{"compound": "CdI2-type FeBr2", "system": "sheet, 5 layers", "method": "LDA", "vacuum work function [eV]": 5.07}
{"compound": "rhombohedral graphite (C)", "space_group": "R-3m", "system": "sheet, 2 layers", "method": "rev-vdW-DF2", "remark": "doubtful", "vacuum work function [eV]": 4.44, "experimental value": "C (graphene monolayer, P63/mmc): work function 4.65 eV (monolayer, ultraviolet photoemission spectroscopy)"}
{"compound": "(100)-oriented orthorhombic PdNiGe2 surface", "space_group": "No. 31", "system": "5.2 Å film", "method": "PBEsol", "vacuum work function [eV]": 4.47}
{"compound": "(100)-oriented orthorhombic ordered Mg0.5Zn0.5 surface", "space_group": "No. 59", "system": "9.3 Å film", "method": "PBEsol", "vacuum work function [eV]": 2.83}